| Compound | Symmetry | Case | Functional | Remark | Result | experiment |
|---|---|---|---|---|---|---|
| WMoS2Se2 | No. 156 | neutral selenium-on-molybdenum antisite defect (Se_Mo), -1.5% biaxial strain in the (0001) plane, 24-atom supercell | HSEsol | - | computed gap between the highest occupied and lowest unoccupied levels 0.386 eV | - |
| AlMo | No. 65 | (100) facet, film 9.9 angstroms in thickness | PBE | - | mean nearest-neighbor separation 2.655 Å; extent of the slab's atomic coordinates along the surface normal 8.443 Å; separation of the closest pair of atoms 2.613 Å | - |
| NiClBr | No. 160 | - | PBE+D3(BJ) | - | volume 21.3 A^3/atom | - |
| VSn2 | No. 70 | antimony at the tin position (Sb_Sn) (site 2 of 2), 12.5% Sb doping | r2SCAN | - | average DOS within approximately ±0.4 eV of the Fermi level 0.608 states/eV per atom | - |
| AgBiS2 | No. 166 | (11-20) facet, film 6.1 angstroms in thickness | LDA | - | surface energy γ 0.76 J m⁻² | - |
| Al2In2GaAs2Sb3 | No. 6 | - | r2SCAN | - | crystal density 5.010 g/cm^3; mean nearest-neighbor separation 2.601 Å; lattice parameter a 7.501 Å; lattice parameter b 4.342 Å; lattice constant c 17.85 Å; lattice angle β of the conventional cell 98.04 degrees | - |
| ScInTa2O8 | No. 3 | - | MACE-MPA-0+D3(BJ) (machine-learned potential) | - | polycrystalline shear wave velocity 3.013 km s⁻¹; θ_D from elastic constants 438.6 K | - |
| NiAs-type CrSb | P63/mmc | (10-10) surface, 10.3 Å film | WC | - | average DOS within approximately ±0.2 eV of the Fermi level 0.451 states/eV per atom; spin polarisation of the electronic states near the Fermi level 43.40 %; largest atomic spin magnetic moment 3.359 Bohr magnetons | - |
| TiMoTe4 | No. 12 | - | r2SCAN | - | average DOS within approximately ±0.4 eV of the Fermi level 0.628 states/eV per atom | - |
| MgZnS2 | No. 160 | (11-20) facet, film 3.9 angstroms in thickness | PBE | doubtful: it includes the strain energy of another functional's geometry | surface energy γ 0.40 J m⁻² | - |
| Ta2N | No. 141 | (110) facet, film 6.2 angstroms in thickness | optB86b-vdW | - | vacuum work function 3.92 eV | - |
| Ti | No. 63 | - | WC | - | average DOS within approximately ±0.4 eV of the Fermi level 1.200 states/eV per atom | - |
| Li3N-type Na3N | - | (11-20) facet, film 8.9 angstroms in thickness | AM05 | - | surface energy γ 0.35 J m⁻² | - |
| CsCNS | Pnma | (100) surface, 12.3 Å film | HSE06@PBE | - | E_vac − E_CBM 1.12 eV | - |
| In6P4SbAs | Pm | neutral Sb-on-In antisite (site 1 of 6), 24-atom cell, from the pure elements | MACE-MPA-0 (machine-learned potential) | - | ΔE_f 1.32 eV | - |
| IrCo3 | No. 65 | - | r2SCAN | - | average DOS within approximately ±0.4 eV of the Fermi level 0.958 states/eV per atom; spin polarisation of the electronic states near the Fermi level -52.45 %; largest atomic spin magnetic moment 2.052 Bohr magnetons | - |
| ZrTiSe4 | No. 10 | neutral selenium self-interstitial (Se_i), 24-atom supercell | LDA | - | average DOS within approximately ±0.4 eV of the Fermi level 0.391 states/eV per atom | - |
| NaInS2 | No. 166 | - | r2SCAN+D4 | - | polycrystalline shear modulus in the Voigt-Reuss-Hill approximation 34.35 GPa; isotropic Young's modulus in the Voigt–Reuss–Hill (VRH) scheme 85.24 GPa; elastic constant C11 117.3 GPa; elastic constant C12 39.66 GPa; elastic constant C13 27.30 GPa; elastic constant C33 81.44 GPa | - |
| VMoN2 | No. 194 | (10-10) facet, film 9.7 angstroms in thickness | PBE | - | surface energy γ 2.48 J m⁻² | - |
| IrCu | No. 187 | neutral hydrogen interstitial (H_i), 36-atom supercell, Cu-rich conditions | PBEsol | - | ΔE_f 0.22 eV | - |
| TiV2WO10 | No. 31 | - | r2SCAN+rVV10 | doubtful | average electron effective mass 1.61 m_0 | - |
| InGaSeTe | No. 156 | - | LDA | doubtful: the gap is so narrow that the bands may be inverted | direction-averaged hole mass m_h (harmonic mean) 0.083 m_0 | - |
| β-Sn3N4 | No. 176 | (0001) facet, film 5.2 angstroms in thickness | BLYP | doubtful: it includes the strain energy of another functional's geometry | surface energy γ 1.36 J m⁻² | - |
| orthorhombic Cu2GeSe3 | - | (100) facet, film 6.0 angstroms in thickness | PBE+D3(BJ) | - | average DOS within approximately ±0.2 eV of the Fermi level 0.383 states/eV per atom | - |
| WMoAl10 | No. 149 | zinc at the aluminum position (Zn_Al) (site 2 of 5), 1 out of 30 | PW91 | - | average DOS within approximately ±0.4 eV of the Fermi level 0.207 states/eV per atom | - |
| AgCrS2 | No. 160 | (11-20) facet, film 6.9 angstroms in thickness | vdW-DF-cx | - | E_vac − E_CBM 4.76 eV | - |
| GaN | - | (10-10) facet, film 11.2 angstroms in thickness | r2SCAN+D3(BJ) | - | E_vac − E_CBM 4.09 eV | electron affinity = 4.06 eV ((10-10) face, scanning tunnelling spectroscopy in vacuum) |
| Cd3ZnTe4 | No. 215 | - | PBE | - | max. Γ phonon freq. (computed cell) 152.5 cm⁻¹ | - |
| NiAg2Cu3 | C2/m | (100) surface, 15.9 Å film | EAM (force field) | - | surface energy γ 1.24 J m⁻² | - |
| Li2MnF6 | No. 136 | neutral fluorine vacancy defect (v_F) (site 2 of 2), 36-atom supercell | TPSS | doubtful | M_tot per cell 5 Bohr magnetons; largest atomic spin magnetic moment 3.557 Bohr magnetons | - |
| AgCu | R-3m | (11-20) surface, 6.9 Å film | r2SCAN | - | vacuum work function 4.17 eV | - |
| Zr2TaTiSi8 | No. 21 | - | RPBE | doubtful: it includes the strain energy of another functional's geometry | E_form -0.48 eV/atom | - |